DFT results

formula & symmetry & system & theory & remark & result & observed \\
\hline
ordered KLi$_{2}$As$_{0.5}$Sb$_{0.5}$ & No. 25 & - & r²SCAN+rVV10 & - & theoretical maximum gap around the Fermi energy 1.170 eV; theoretical E$_{LUMO}$ − E$_{HOMO}$ 1.170 eV & - \\
SrZrO3 & Pnma & Mo substituting for Zr, 25% Mo & HSE06 & doubtful: the cell isn't fully relaxed & theoretical maximum gap around the Fermi energy 1.600 eV; theoretical E$_{LUMO}$ − E$_{HOMO}$ 1.330 eV; net spin magnetisation per cell 2 μ_B; largest single-site spin moment (m$_{max}$) 1.230 μ_B & - \\
In$_{2}$BP$_{3}$ & No. 119 & - & HSE06 & - & theoretical maximum gap around the Fermi energy 1.041 eV; theoretical E$_{LUMO}$ − E$_{HOMO}$ 1.041 eV & - \\
ordered Cd$_{0.2}$Zn$_{0.8}$Se$_{0.4}$Te$_{0.6}$ & No. 8 & - & LDA & - & theoretical maximum gap around the Fermi energy 0.751 eV; theoretical E$_{LUMO}$ − E$_{HOMO}$ 0.751 eV & - \\
scheelite-type strontium molybdate(VI) & - & indium substituting for strontium, 1 in every 4 substituted & HSE06 & - & theoretical maximum gap around the Fermi energy 2.900 eV; theoretical E$_{LUMO}$ − E$_{HOMO}$ 0.747 eV; net spin magnetisation per cell 1 μ_B; largest single-site spin moment (m$_{max}$) 0.472 μ_B & - \\
AgSrBaSb & No. 216 & lead substituting for antimony, 1 in every 8 substituted & r2SCAN & - & theoretical maximum gap around the Fermi energy 0.206 eV; theoretical E$_{LUMO}$ − E$_{HOMO}$ 0.000 eV & - \\
In2Si2P3Br3 & - & Cd substituting for In in a sheet, 25% Cd & PBEsol & - & theoretical maximum gap around the Fermi energy 1.314 eV; theoretical E$_{LUMO}$ − E$_{HOMO}$ 0.000 eV & - \\
BaThP2O8 & C2/c & Ge substituting for P, 1 in 8 & r²SCAN+D3(BJ)-ATM & - & theoretical maximum gap around the Fermi energy 4.881 eV; theoretical E$_{LUMO}$ − E$_{HOMO}$ 0.864 eV & - \\
cubic rubidium hexafluorotitanate(IV) & - & chlorine substituting for fluorine, 1 in every 24 substituted & mBEEF & - & theoretical maximum gap around the Fermi energy 4.273 eV; theoretical E$_{LUMO}$ − E$_{HOMO}$ 4.273 eV & - \\
Al$_{4}$GaB$_{3}$P$_{8}$ & No. 8 & - & HSE06 & - & theoretical maximum gap around the Fermi energy 1.494 eV; theoretical E$_{LUMO}$ − E$_{HOMO}$ 1.494 eV & - \\
Si$_{2}$Te$_{2}$I & No. 2 & - & r²SCAN+D3(BJ) & - & theoretical maximum gap around the Fermi energy 1.534 eV; theoretical E$_{LUMO}$ − E$_{HOMO}$ 1.534 eV & - \\
zincblende boron nitride & - & iron substituting for boron, 1 in every 27 substituted & HSE06 & doubtful & theoretical maximum gap around the Fermi energy 2.911 eV & undoped BN (cubic, F-43m): band gap 6.0 eV (uncertainty 0.5 eV, X-ray emission spectra) \\
rhombohedral LaAlO3 & R-3c & Na substituting for Al, 1 in 8 & HSE06 & - & theoretical maximum gap around the Fermi energy 5.220 eV; theoretical E$_{LUMO}$ − E$_{HOMO}$ 0.000 eV; net spin magnetisation per cell 2 μ_B; largest single-site spin moment (m$_{max}$) 0.151 μ_B & undoped LaAlO3 (R-3c): band gap 5.6 eV (single crystal, optical measurement) \\
K2CdSnS4 & C2 & - & r²SCAN0 & - & theoretical maximum gap around the Fermi energy 3.978 eV; theoretical E$_{LUMO}$ − E$_{HOMO}$ 3.978 eV & K2CdSnS4 (monoclinic): band gap 2.2 eV \\
BaAg2SiSTe3 & Cm & Ge substituting for Si, 1 in 4 & HSE06 & - & theoretical maximum gap around the Fermi energy 1.349 eV; theoretical E$_{LUMO}$ − E$_{HOMO}$ 1.349 eV & - \\
GaZn$_{2}$CuTe$_{4}$ & No. 121 & selenium substituting for tellurium, 1 in every 20 substituted & PBEsol+D3(BJ) & - & theoretical maximum gap around the Fermi energy 0.621 eV; theoretical E$_{LUMO}$ − E$_{HOMO}$ 0.621 eV & - \\
SnPb$_{5}$Te$_{6}$ & No. 10 & - & HSE06 & - & theoretical maximum gap around the Fermi energy 0.896 eV; theoretical E$_{LUMO}$ − E$_{HOMO}$ 0.896 eV & - \\
ZrAgYS$_{4}$ & No. 74 & bromine substituting for sulfur (next to 1 Ag, 2 Y and 1 Zr), 1 in every 16 substituted & r²SCAN+D3(BJ)-ATM & - & theoretical maximum gap around the Fermi energy 0.991 eV; theoretical E$_{LUMO}$ − E$_{HOMO}$ 0.000 eV & - \\
Pt$_{3}$Ti$_{3}$Ge$_{2}$Si & No. 44 & neutral platinum-on-germanium antisite defect, 36-site supercell & HSE06 & doubtful: the moment doesn't fit the electron count, so bands are partly filled on this k-mesh & theoretical maximum gap around the Fermi energy 0.840 eV; theoretical E$_{LUMO}$ − E$_{HOMO}$ 0.000 eV; net spin magnetisation per cell 1 μ_B; largest single-site spin moment (m$_{max}$) 0.192 μ_B & - \\
rhombohedral AlBiO$_{3}$ & - & indium substituting for aluminum, 1 in every 8 substituted & PBEsol & - & theoretical maximum gap around the Fermi energy 2.724 eV; theoretical E$_{LUMO}$ − E$_{HOMO}$ 2.724 eV & - \\
ScTaCo2Bi2 & Pmn21 & Hf substituting for Sc, 1 in 4 & HSE06 & - & theoretical maximum gap around the Fermi energy 1.041 eV; theoretical E$_{LUMO}$ − E$_{HOMO}$ 0.000 eV & - \\
CuSr$_{2}$O$_{2}$At & No. 166 & - & PBEsol+U+SOC & - & theoretical maximum gap around the Fermi energy 1.243 eV; theoretical E$_{LUMO}$ − E$_{HOMO}$ 1.243 eV & - \\
ordered Cd$_{0.5}$Zn$_{0.5}$S$_{0.75}$Se$_{0.25}$ & No. 160 & neutral missing cadmium atom (site 1 of 2), 32-site supercell & HSE06 & - & theoretical maximum gap around the Fermi energy 1.929 eV; theoretical E$_{LUMO}$ − E$_{HOMO}$ 0.000 eV; net spin magnetisation per cell 1.996 μ_B; largest single-site spin moment (m$_{max}$) 0.283 μ_B & - \\
hexagonal rubidium hexafluorogermanate & No. 186 & - & HSE06 & - & theoretical maximum gap around the Fermi energy 8.602 eV; theoretical E$_{LUMO}$ − E$_{HOMO}$ 8.602 eV & - \\